{"compound": "Mn3Nb6O11", "space_group": "P-3m1", "method": "r²SCAN+U", "formation energy from the elements [eV atom⁻¹]": -2.46}
{"compound": "GaYZr", "space_group": "I4/mmm", "method": "DFT (r2SCAN)", "atomic volume [Å^3/atom]": 23.7}
{"compound": "Hf3Zn5", "space_group": "Cmcm", "system": "(111)-oriented surface", "method": "DFT (r2SCAN)", "surface formation energy [J/m²]": 1.76}
{"compound": "Ni2In-type Rb2S", "space_group": "P63/mmc", "method": "DFT (r2SCAN)", "atomic volume [Å^3/atom]": 32.7, "expt.": "Rb2S (Fm-3m): volume = 37.31 Å³/atom (diffraction)"}
{"compound": "B4Ca", "space_group": "P4/mbm", "method": "derived from the RPA on formation and cohesion (on r²SCAN's orbitals)", "RPA formation energy of the compound per Ca atom [eV]": -2.08}
{"compound": "Fe4Mn3", "space_group": "I4/mmm", "system": "(110)-oriented surface", "method": "DFT (r2SCAN)", "surface formation energy [J/m²]": 2.03}
{"compound": "Zr4FeRh", "space_group": "I422", "method": "DFT (r2SCAN)", "ρ_calc [g/cm³]": 7.42, "decomposition energy ΔE_d (compound minus competing phases) [meV atom⁻¹]": 62, "atomization energy per atom [eV atom⁻¹]": 5.76, "DOS at E_F [per eV per atom]": 0.98}
{"compound": "CuF4Na2", "space_group": "P21/c", "system": "double counting: following, bands: r2scan, kelvin: 600", "method": "r²SCAN+DMFT at 600 K with no U on the anions", "proportion of states on the magnetic ions at the poorer edge of the DMFT band gap, defined as 0 if the gap is absent or set by a broad band [%]": 42}
{"compound": "cubic BaF2", "space_group": "Fm-3m", "method": "the RPA on formation and cohesion (on r²SCAN's orbitals)", "E_coh (RPA) [eV atom⁻¹]": 5.21, "RPA formation energy [eV atom⁻¹]": -4.13, "expt.": "cohesive energy = 366.7 kcal/mol, or 5.301 eV per atom, formation enthalpy = -1209 kJ/mol (298 K, experimental value from the JANAF tables)"}
{"compound": "Co2GeSc6", "space_group": "Immm", "system": "(100)-oriented surface, without spin polarization", "method": "DFT (r2SCAN)", "surface formation energy [J/m²]": 1.43}
{"compound": "Ag2CuTe4V", "space_group": "P-42m", "method": "r²SCAN+rVV10", "shear modulus G [GPa]": 12, "modulus of elasticity [GPa]": 30}
{"compound": "LuCoGe", "space_group": "Pnma", "method": "PBEsol+DMFT at 600 K with a fixed double counting", "proportion of states on the magnetic ions at the poorer edge of the DMFT band gap, defined as 0 if the gap is absent or set by a broad band [%]": 0.00}
{"compound": "Cr2F2Li3O8P2", "space_group": "P-1", "method": "r²SCAN+U", "net spin moment [μ_B/atom]": 0.41}
{"compound": "GaSiO3", "space_group": "P1", "method": "DFT (r2SCAN)", "bulk modulus B_0 [GPa]": 33}
{"compound": "AlN", "method": "hybrid DFT (HSE06)", "computed minimum direct band gap [eV]": 5.62, "ρ_calc [g/cm³]": 3.28, "expt.": "band gap = 6.2 eV (adamantine, 300 K), density = 3.3 g/cm³ (ceramic, AlN > 97%)"}
{"compound": "Be2Te3Zn", "space_group": "Cc", "system": "(101)-oriented surface", "method": "DFT (r2SCAN)", "surface formation energy [J/m²]": 0.39}
{"compound": "B2 ScPt", "space_group": "Pm-3m", "method": "DFT (r2SCAN)", "formation energy from the elements [eV atom⁻¹]": -1.30, "expt.": "formation enthalpy = -209.6 kJ/mol"}
{"compound": "Cu2MgSnTe4", "space_group": "I-42m", "method": "hybrid DFT (HSE06)", "computed minimum direct band gap [eV]": 0.93}
{"compound": "MgN2Zr", "space_group": "I41/amd", "method": "r²SCAN, harmonic", "lowest zone-centre optical mode frequency calculated with r2SCAN (negative if imaginary) [cm^-1]": 175, "highest optical phonon frequency at the Gamma point calculated with r2SCAN without LO/TO splitting [cm^-1]": 557, "ω_min at cell-doubling q-points (r2SCAN, negative if imaginary) [cm^-1]": 104, "most negative vibrational frequency with the r2SCAN meta-GGA (0 if all frequencies are real) [cm^-1]": 0, "highest frequency in the r²SCAN phonon dispersion [cm^-1]": 731, "mean vibrational frequency from the r²SCAN functional [cm^-1]": 366}
{"compound": "Na2BeSe2", "space_group": "Ibam", "system": "(010) surface", "method": "DFT (r2SCAN)", "surface formation energy [J/m²]": 0.28}
{"compound": "Be2Ge2As3P", "space_group": "C2", "method": "DFT (r2SCAN)", "net spin moment [μ_B/atom]": 0.00}
{"compound": "Sr4Zr3O10", "space_group": "I4/mmm", "system": "(100) surface", "method": "DFT (r2SCAN)", "surface formation energy [J/m²]": 1.10}
{"compound": "Ga5HfMn2", "space_group": "I4/mmm", "method": "PBEsol+DMFT at 600 K with a fixed double counting, paramagnetic", "computed paramagnetic-phase band gap from dynamical mean-field theory [eV]": 0.0, "largest single-axis instantaneous local moment from dynamical mean-field theory [μ_B]": 3.13, "largest persistent on-site moment along one axis in the paramagnetic DMFT solution [μ_B]": 2.77}
{"compound": "Au3PSe4", "space_group": "Pmn21", "method": "DFT (r2SCAN)", "first-step O2 uptake by mass [%]": 2.8}